DFT results

Formula	Space group	Case	Functional	Remark	Result	lab value
Zr2AlC MAX phase	P63/mmc	N substituting for C, 1 in 8	PET-MAD-S 1.6 (machine-learned potential)	-	energy of substitution -2.02 eV	-
Al<sub>6</sub>Co	#12	-	EAM (force field)	-	arithmetic mean of the Voigt and Reuss shear moduli 33.18 GPa; isotropic Young's modulus in the Voigt–Reuss–Hill (VRH) scheme 87.90 GPa	-
Ga<sub>2</sub>S<sub>2</sub>Se	#44	(100) face, 3.7 Å thin film	PBE	-	electron affinity (EA) 3.62 eV	-
PdTeSe	#12	-	PBE	-	volume 22.8 Å³/atom	-
Fe2Pt3Ni3	P-4m2	neutral Fe vacancy (next to 8 Ni and 4 Pt), under -2% of biaxial strain in the (001) plane, 32-atom cell	PBEsol	-	DOS near E<sub>F</sub> (about ±0.4 eV) 0.958 states/eV per atom; spin polarization near the Fermi level -35.60 %; total spin moment m<sub>s</sub> of the cell 33.99 μ_B; largest on-site spin moment 3.052 μ_B	-
C54 TiSi2	Fddd	Sc substituting for Ti, under -3% of biaxial strain in the (010) plane, 1 in 12	r2SCAN	-	DOS near E<sub>F</sub> (about ±0.4 eV) 0.340 states/eV per atom	-
Co<sub>3</sub>La<sub>2</sub>	#64	-	PBEsol	-	lattice parameter a 4.710 Å; unit-cell parameter b 10.12 Å; unit-cell parameter c 7.586 Å; crystal density 8.348 g cm⁻³; mean NN distance 2.578 Å; minimum nearest-neighbour distance 2.355 Å	a = 4.853, b = 10.35, c = 7.801 Å (diffraction, on the paper's own axes)
ordered Zr<sub>0.5</sub>Ti<sub>0.5</sub>Ge	#38	(010) face, 5.8 Å thin film	PBEsol	doubtful: it includes the strain energy of another functional's geometry	surface energy 1.75 J m-2	-
triiron carbide	#62	Co atom occupying a Fe lattice site (Co<sub>Fe</sub>) (13-fold site), 1/24 substitution	PBEsol	-	DOS near E<sub>F</sub> (about ±0.4 eV) 0.958 states/eV per atom; spin polarization near the Fermi level -5.96 %; total spin moment m<sub>s</sub> of the cell 38.85 μ_B; largest on-site spin moment 1.762 μ_B	-
RuFe2Ni	P4/mmm	-	r2SCAN	-	DOS near E<sub>F</sub> (about ±0.2 eV) 0.945 states/eV per atom; average band velocity magnitude at E<sub>F</sub> 2.475 10⁵ m/s; spin polarization near the Fermi level -48.61 %; largest on-site spin moment 3.221 μ_B	-
titanium monosilicide	#65	(010) face, 12.4 Å thin film	PBE+rVV10L	doubtful: it includes the strain energy of another functional's geometry	surface energy 1.38 J m-2	-
3R-moly disulfide	-	two-dimensional (2D) nanosheet, layer count 1	r2SCAN	doubtful: it includes the strain energy of another functional's geometry	E<sub>form</sub> -0.99 eV/atom	-